DFT results

With PBE, we obtain for calcium monosilicide (CaSi) (space group P63/mmc) a V/N of 25.2 Å³ per atom. When CaSi (Cmcm) is measured, the volume is 24.22 Å³/atom (diffraction).
Calculations on TaNbO5 (space group Pmm2) (uniaxial [001] strain of -1%) with SevenNet-0+D3(BJ) (machine-learned potential) yield a V/N of 12.7 Å³ per atom.